Simulation summary

NiGaSe2 (space group P-4m2) was studied in mBEEF, where its calculated band gap equals 0.00 eV. Within HSE06+D3, C3H3BrN2O3 (space group P2_1/m) (at a pressure of 6 GPa) is found to have a volume of 9.5 Å³/atom. BeHg4Se5 (space group I-4) was studied in DFT-PBEsol, where its lowest optical phonon at the zone centre (negative if imaginary) equals 26.42 cm⁻¹. Measurements on LaOs2 (Fd-3m) find a volume of 19.29 Å³/atom (diffraction). Within DFT (LDA), C15 LaOs2 (space group Fd-3m) is found to have a volume of 18.4 Å³/atom. FeNi (space group P4/mmm) (constrained to the FePt lattice) was studied in PBEsol+DMFT, where its largest lasting moment of a d shell in the paramagnet equals 2.682 μB and its largest instantaneous moment of a d shell equals 2.856 μB. Within optB88-vdW+U, CaRuAs (space group P4/nmm) (constrained to the BaRuAs lattice) is found to have a density of states within about 0.2 eV of the Fermi level of 0.678 states/eV per atom. Sr2Au6In (space group Fm-3m) (at 2 GPa) was studied in DFT-PBEsol, where its volume equals 22.6 Å³/atom. Ca2Pd6Ga (space group C2/m) was studied in MGGAC, where its density of states within about 0.2 eV of the Fermi level equals 0.317 states/eV per atom. When unstrained HgSe (F-43m) is measured, the band gap is 0.0 eV (zero-gap material). Within DFT (LDA), cinnabar-type HgSe (+3.6% shear deformation between [11-20] and [1-100]) is found to have a calculated band gap of 0.72 eV. As measured, C10H12N4O5S (P1) has a volume of 9.57 Å³/atom (293 K, diffraction). C10H12N4O5S (space group P1) was studied in HSE06+D3, where its volume equals 9.3 Å³/atom. In the lab, Ti3O (P-31c) shows a volume of 13.72 Å³/atom (diffraction). Ti3O (space group P-31c) was studied in DFT-PBEsol, where its volume equals 13.2 Å³/atom. Pb3ZrTi2O9 (space group Pm) (+0.8% [001] uniaxial strain) was studied in DFT-PBEsol (remark: doubtful), where its hole mass (harmonic mean over directions) equals 0.518 m_e. Within SG4, ZrTa3C3Si (space group R3m) is found to have a density of states within about 0.2 eV of the Fermi level of 0.489 states/eV per atom. LiCo2SbSe4 (space group I-42m) (-0.5% isotropic strain within the (001) plane) was studied in PBEsol+DMFT, where its calculated band gap equals 0.00 eV. Zr3CrAl3Si2 (space group P-62m) was studied in SevenNet-l3i5 (machine-learned potential) (remark: without LO-TO splitting), where its top optical phonon equals 360 cm-1. Within DFT-PBEsol, La5YSe4 (space group I4/m) is found to have a volume of 28.6 Å³/atom.